Na3TlF7 [Cm] by HSE06 -> calculated energy band gap 0.00 eV
MgPd3Al3 [#166] by r²SCAN -> calculated energy band gap 0.00 eV
SrEuAsBr [#160] by HSE06 -> calculated energy band gap 1.28 eV
quadruple perovskite PrCu3Fe4O12 by r2SCAN+U (remark: 4f levels left out) -> calculated energy band gap 1.01 eV
Ba3Rh(CN)3 [#176] by GW (G0W0 from r2SCAN) -> calculated energy band gap 1.29 eV
CaP3 [#12] by HSE06 -> calculated energy band gap 0.08 eV
scheelite-type YCrO4 by HSE06 -> calculated energy band gap 2.19 eV
ordered CdTe0.5Se0.5 [#160] by GW (G0W0 from r2SCAN) -> calculated energy band gap 1.30 eV
Ag4GaAl2 [P3m1] by r²SCAN -> calculated energy band gap 0.00 eV
YF3 [#176] by GW (G0W0 from r2SCAN) -> calculated energy band gap 12.56 eV
GaSnGe2 [#122] by r²SCAN -> calculated energy band gap 0.00 eV
Nd4Ga2O9 [#14] by HSE06 (remark: 4f levels left out) -> calculated energy band gap 5.18 eV
Na3CePu3S8 [#166] by HSE06 -> calculated energy band gap 1.32 eV
BiAlSe2 [#15] by r2SCAN+rVV10 -> calculated energy band gap 0.00 eV
PdSnSe [#29] by HSE06 -> calculated energy band gap 0.00 eV
Ca3Mg2In2 [#71] by r²SCAN -> calculated energy band gap 0.00 eV
RhPtAl2 [P4/mmm] by r²SCAN -> calculated energy band gap 0.00 eV
Na2ZnS2 [#72] by HSE06 -> calculated energy band gap 3.57 eV
Mg4MnTe4Se [#82] by HSE06 -> calculated energy band gap 3.20 eV
BaAcPSe [#160] by HSE06 -> calculated energy band gap 1.59 eV
SrNH [Pnma] by HSE06 -> calculated energy band gap 3.17 eV
ZnSnAs2 [#115] by HSE06 -> calculated energy band gap 0.53 eV [experimental value: ZnSnAs2 (I-42d): band gap = 0.75 eV]
KLiIn2Br8 [#119] by HSE06 -> calculated energy band gap 3.92 eV
Na3WO4Cl [#129] by GW (G0W0 from r2SCAN) -> calculated energy band gap 7.71 eV